r2SCAN+rVV10 predicts that a neutral O vacancy in AlAsO4 in P3121 (O-rich) has a formation enthalpy of 3.5 eV.
r2SCAN meta-GGA predicts that the AlNiSc(0001) surface in #189 (no spin) has a surface formation energy of 1.8 J/m^2.
r2SCAN+rVV10 predicts that Ga4CdSb4Se in #160 has a K_0 of 55 GPa.
r2SCAN meta-GGA predicts that the In3Pd(131) surface in #63 has a surface formation energy of 0.6 J/m^2.
r2SCAN meta-GGA gives YMnSn2 in Pbam a ΔE_f of -0.5 eV per atom.
r2SCAN+rVV10 gives the orthorhombic tin monosulfide(100) surface in #62 an ionization energy of 4.6 eV. Measurements on it find an ionisation energy of 4.71 eV (single crystal, (100) face, XPS valence band edge and secondary electron cutoff).
r2SCAN+U predicts that nickel rhodite in #109 has a ΔE_f of -1.0 eV per atom.
r2SCAN meta-GGA gives Zr6AlN4 in #63 a D_calc of 6.61 g/cm³, a ΔE vs. competing phases of 51 meV/atom, a cohesive energy (E_coh) of 6.68 eV per atom and a N(E_F) of 0.37 per eV per atom.